Calculated properties

GaN in R3m (at 5 GPa) was studied in Tersoff (force field), where its average volume per atom equals 11 A^3/atom. In experiments on GaN (P63mc) at ambient pressure, the volume is 11.52 Å³/atom (diffraction).

Within B1WC, Li₄SrSb₂ in R3̄m, #166 is found to have an average volume per atom of 23 A^3/atom.

Within AM05, WNb₂CN₂ in Amm2, #38 is found to have an average volume per atom of 11 A^3/atom.

RbGeH₂ in C2, #5 was studied in r2SCAN meta-GGA, where its average volume per atom equals 25 A^3/atom.

Pb₂Hg₄STe₅ in P3m1, #156 was studied in GGA-PBEsol, where its average volume per atom equals 36 A^3/atom.

Ti₃Ir₂NiAl₃ in P6̄2m, #189 was studied in optB88-vdW, where its average volume per atom equals 15 A^3/atom.

CuCd₂GaO₄ in I4̄2m, #121 was studied in MACE-MPA-0 (machine-learned potential), where its average volume per atom equals 14 A^3/atom.

Cd₂HgZnSe₄ in P3m1, #156 was studied in PET-MAD-S 1.6+D3(BJ) (machine-learned potential), where its average volume per atom equals 27 A^3/atom.

TiAs in P6₃/mmc, #194 was studied in MS0, where its average volume per atom equals 17 A^3/atom.

Within BEEF-vdW, CaAg2SiSTe3 in Cm is found to have an average volume per atom of 31 A^3/atom.

Within HSE06 hybrid DFT, AlB₂P₂As in Imm2, #44 (at 7.5 gigapascals) is found to have an average volume per atom of 14 A^3/atom.

In₂SnBi₂ in C2/m, #12 (+1% biaxial strain parallel to (100)) was studied in r2SCAN meta-GGA, where its average volume per atom equals 30 A^3/atom.

Within GGA-PBEsol, CuAlSe2 in P42/m is found to have an average volume per atom of 25 A^3/atom. Measurements on CuAlSe2 (I-42d) find a volume of 21.54 Å³/atom (diffraction).

Ti2AlN in P63/mmc was studied in r2SCAN meta-GGA, where its average volume per atom equals 13 A^3/atom.

YCo₃B₂ in P6/mmm, #191 (at 5 gigapascals) was studied in HSE06 hybrid DFT, where its average volume per atom equals 10 A^3/atom. As measured, YCo3B2 (P6/mmm) at ambient pressure has a volume of 11.11 Å³/atom (diffraction).

GdGaAl₃ in Fmm2, #42 was studied in GGA-PBEsol, where its average volume per atom equals 19 A^3/atom.

Sc₃Te₂Se in P3̄m1, #164 (uniaxially strained by -3% along [0001]) was studied in MACE-MPA-0 (machine-learned potential), where its average volume per atom equals 24 A^3/atom.

SnGe2Si5 in Pmm2 was studied in PET-OMat-S (machine-learned potential), where its average volume per atom equals 23 A^3/atom.

Ti2Ag3 in C2/m was studied in EAM (force field), where its average volume per atom equals 18 A^3/atom.

ordered CdSe₀.₅S₀.₅ in P4̄m2, #115 (superlattice with a 2 + 2 repeat) was studied in PBEsol+D3, where its average volume per atom equals 26 A^3/atom.

Within rVV10, CuAlCOCl₄ in P1̄, #2 (uniaxially strained by +0.5% along [100]) is found to have an average volume per atom of 23 A^3/atom. As measured, unstrained CuAlCOCl4 (P-1) has a volume of 24.41 Å³/atom (298 K, diffraction).

Within GFN1-xTB (tight binding), In₃P₂As in C2/m, #12 is found to have an average volume per atom of 28 A^3/atom.

In₂GaSb₃ in P3m1, #156 was studied in PET-MAD-S 1.6+D3(BJ) (machine-learned potential), where its average volume per atom equals 32 A^3/atom.

Within r2SCAN+rVV10, BaNbP₂O₈ in C2/m, #12 (uniaxially strained by +2.25% along [100]) is found to have an average volume per atom of 15 A^3/atom.

La2ZnGa in P4/mmm was studied in WC, where its average volume per atom equals 25 A^3/atom.

Within r2SCAN meta-GGA, TeO₂ in C2, #5 (at 3 gigapascals) is found to have an average volume per atom of 14 A^3/atom. When TeO2 (P41212) at ambient pressure is measured, the volume is 14.66 Å³/atom (diffraction).

VSn₂Se₆ in R3̄, #148 was studied in DFT-LDA (remark: not the ground state; doubtful), where its average volume per atom equals 22 A^3/atom.

Within PET-OMAD-S (machine-learned potential), Hf₆ScInN₂ in Amm2, #38 is found to have an average volume per atom of 18 A^3/atom.

Al₃PAs₂ in P3m1, #156 (at 1.5 gigapascals) was studied in GFN1-xTB (tight binding), where its average volume per atom equals 21 A^3/atom.

Within GGA-PBEsol, Sn3MgSe2Te2 in R3m is found to have an average volume per atom of 27 A^3/atom.

WCo8 in I4/mmm was studied in HSE06 hybrid DFT (remark: doubtful), where its average volume per atom equals 12 A^3/atom.

Cs₂Pb₂Cl₅Br in Amm2, #38 was studied in BEEF-vdW, where its average volume per atom equals 39 A^3/atom.